Formula & Space group & System & Functional & Result & lab value \\
\hline
Rb3TeF & Pm-3m, no. 221 & - & r2SCAN+D4 & volume 33 Å³/atom & - \\
Ta2VAlN2 & P4/nmm, no. 129 & - & GGA-PBEsol & density 11.05 g/cm³; mean distance to the nearest neighbour 2.162 Å; lattice constant a 3.038 Å; lattice constant c 15.22 Å; mean distance from the V site to its first shell of neighbours 2.119 Å & - \\
VMo & P4/mmm, no. 123 & superlattice with a 3 + 3 repeat & r²SCAN & volume 14 Å³/atom & - \\
FeB-type TiSi & - & - & r²SCAN & density of states within about 0.2 eV of the Fermi level 0.276 states/eV per atom; shear modulus (Hill average) 105.5 GPa; Young's modulus (Hill average) 257.9 GPa; Poisson's ratio (Hill average) 0.223; longitudinal speed of sound in a polycrystal 8.320 km/s; transverse speed of sound in a polycrystal 4.968 km/s & Young's modulus 264 GPa (polycrystal, nanoindentation at 50 mN) \\
ordered Ga0.75Al0.25P0.5Sb0.5 & Amm2, no. 38 & at the lattice parameters of Ga3AlP2As2 & HSE06 & calculated smallest direct gap 0.982 eV & - \\
BaSrZnP2 & Cmc21, no. 36 & - & HSE06 & formation energy -1.1 eV/atom & - \\
dehydroxylated pyrophyllite (Al2Si4O11) & P-1, no. 2 & - & SevenNet-0+D3(BJ) (machine-learned potential) & formation energy -2.9 eV/atom & - \\
BaTa2F6 & P-31m, no. 162 & - & TM & hole mass (harmonic mean over directions) 0.280 m_e & - \\